Calculated properties

1. InGaS3 (P61), Cd substituting for In, 1 in 6: HSE06 theoretical max. energy gap near E_F 2.486 eV, theoretical gap between the highest occupied and lowest unoccupied levels 0.317 eV, total spin magnetic moment of the cell 1 μ_B, maximum site-projected spin moment 0.267 μ_B; vs experiment: undoped InGaS3 (P61): band gap 2.73 eV (imaging spectroscopic ellipsometry)
2. trigonal InBP2 (11-20) (P3m1), 5.4 Å film: PBEsol+D3 VBM depth below vacuum 4.81 eV
3. monoclinic Y2Sc3InN6 (Pm), neutral Vac_Sc (site 1 of 3), 24-atom cell, from the pure elements: LAK (remark: doubtful: it includes the strain energy of another functional's geometry) ΔE_f 9.11 eV
4. orthorhombic TiNb5Mo6 (001) (Immm), 13.5 Å film: HSE06 theoretical energy gap 0.00 eV